PBEsol predicts that K2ThSnS4 (space group P2/m) (on the lattice of Rb2ThSnS4) (remark: without LO-TO splitting) has a highest phonon wavenumber at q = 0 (without LO–TO splitting) of 278 cm-1.
HSE06 gives hexagonal YZn5 (space group P6/mmm) a volume of 17.2 Å³/atom. When it is measured, the volume is 17.00 Å³/atom (diffraction).
HSE06 gives Mo3S3Se2Te (space group P3m1) a density of states within about 0.2 eV of the Fermi energy of 0.296 states/eV per atom.
MACE-MPA-0 (machine-learned potential) predicts that orthorhombic Hf2Nb2N3 (space group Imm2) has a bulk modulus of 262 GPa.
HISS gives ScLaPt2Al2 (space group P-3m1) (at 12 GPa) a density of states within about 0.2 eV of the Fermi energy of 0.396 states/eV per atom.
HSE06 predicts that monoclinic Li2In2S3Se (space group C2) has a lowest optical-branch frequency at the BZ center (negative for an imaginary mode) of 82.92 cm-1.
r2SCAN+D3(BJ) gives monoclinic Rb2HfCl2I4 (space group C2/m) an E_f of -1.86 eV atom⁻¹.
LDA predicts that rhombohedral MgYScHfO6 (space group R3) ((0001)-plane biaxial strain: -3.6%) has a volume of 11.2 Å³/atom.
rVV10 gives SbAsSe3 (space group C2/m) a volume of 27.1 Å³/atom.
PBEsol gives trigonal MgZr (space group P-3m1) a bulk resistivity at room temperature of 56.9 micro-ohm cm.
HSE06 predicts that tetragonal TaAu3Zn2 (space group P4/mmm) has a computed E_gap of 0.00 eV.
r2SCAN predicts that MgCdSe2 (space group R3m) has a density ρ of 4.437 g cm⁻³, a nearest-neighbor distance averaged over all atoms of 2.602 Å, a length of lattice vector a of 4.274 Å, a unit-cell parameter c of 41.83 Å and a ⟨dNN⟩ (Mg site, 4-fold coordination) of 2.590 Å.
PBEsol gives tetragonal MgHgSe2 (space group P-4m2) ((001)-plane biaxial strain: +1.2%) (remark: without LO-TO splitting) a highest phonon wavenumber at q = 0 (without LO–TO splitting) of 277 cm-1.
r2SCAN gives hexagonal Zr3PdAl3Si2 (space group P-62m) a bulk resistivity at room temperature of 126.6 micro-ohm cm.
PET-OMat-S (machine-learned potential) gives rhombohedral Ca2PtRh3 (space group R-3m) an elastic modulus C44 of 60.78 GPa, a νH of 0.300, a polycrystalline longitudinal elastic wave velocity vl of 4.838 km s⁻¹, a polycrystalline transverse sound velocity of 2.585 km s⁻¹ and a Debye temperature ΘD from the average sound velocity of 326.5 K.
PET-OMat-S (machine-learned potential) gives rhombohedral Ta3Mo2 (space group R-3m) an elastic modulus C44 of 84.80 GPa, a νH of 0.356, a polycrystalline longitudinal elastic wave velocity vl of 4.668 km s⁻¹, a polycrystalline transverse sound velocity of 2.206 km s⁻¹ and a Debye temperature ΘD from the average sound velocity of 286.7 K.
vdW-DF2 predicts that triclinic OsSi4As4 (space group P1) has an E_f of -0.04 eV atom⁻¹.
PBEsol gives cubic LaPtSb (space group F-43m) a bulk modulus of 97 GPa.
PBEsol gives rhombohedral Ta4W (space group R-3m) (same cell size and shape as V4W) a density of states within about 0.2 eV of the Fermi energy of 0.783 states/eV per atom.
r2SCAN predicts that CsHO (space group Cmc21) (+3% biaxial strain in the (001) plane, other dimensions held) (remark: without LO-TO splitting) has a highest phonon wavenumber at q = 0 (without LO–TO splitting) of 3670 cm-1.
r2SCAN predicts that tetragonal Zr3Sc3Ru2Pd4 (space group I4/mmm) ((110)-plane biaxial strain: -1.6%) has a length of lattice vector a of 4.600 Å, a unit-cell parameter c of 19.78 Å, a density ρ of 8.227 g cm⁻³, a nearest-neighbor distance averaged over all atoms of 2.813 Å, a distance from scandium to the closest atom in its first coordination shell of 2.801 Å and a distance from scandium to the furthest atom in its first coordination sphere of 3.345 Å.
HSE06 gives trigonal KScCdF6 (space group P312) a computed smallest direct gap of 7.359 eV.
HSE06 gives ZnIn2S2Se2 (space group P1) an E_f of -0.75 eV atom⁻¹.
TPSS predicts that tetragonal PdNiCuSi (space group I-4m2) (same cell size and shape as PdNiCuGa) has a density of states within about 0.2 eV of the Fermi energy of 0.528 states/eV per atom, a mean carrier speed at the Fermi energy of 5.379 10⁵ m/s and a largest on-site spin moment of 0.000 μB.
PBEsol predicts that monoclinic Ga2Si2O7 (space group C2/m) has a polycrystalline transverse sound velocity of 3.689 km s⁻¹ and a Debye temperature ΘD from the average sound velocity of 566.0 K.
r2SCAN predicts that trigonal SnGeHfO6 (space group P312) has a me* of 0.28 m_0.
r2SCAN gives hexagonal V3N (space group P6322) (same cell size and shape as W3N) a density of states within about 0.2 eV of the Fermi energy of 0.999 states/eV per atom.
PET-OMat-S (machine-learned potential) gives Ga2AlAs3 (space group P63mc) a κl,avg (300 K) of 26.01 W/mK, a 300 K lattice thermal conductivity (LTC) transverse to the c axis of 28.81 W/mK, a lattice contribution to the c-axis thermal conductivity at room temperature of 20.40 W/mK and a directionally averaged lattice thermal conductivity at room temperature without isotope scattering of 26.38 W/mK.
PET-OMat-S (machine-learned potential) gives hexagonal Sc3Cu3SiGe2 (space group P-62m) (remark: without LO-TO splitting) a highest phonon wavenumber at q = 0 (without LO–TO splitting) of 295 cm-1.
PBEsol gives orthorhombic SnSi5C6 (space group Pmm2) a bulk modulus of 204 GPa.
HSE06+D3(BJ) predicts that monoclinic Ca4AgAs (space group P2/m) has a volume of 32.5 Å³/atom.
MS-B86bl predicts that Si4C3Ge (space group Pmm2) (+2% biaxial strain in the (001) plane) has a volume of 12.7 Å³/atom.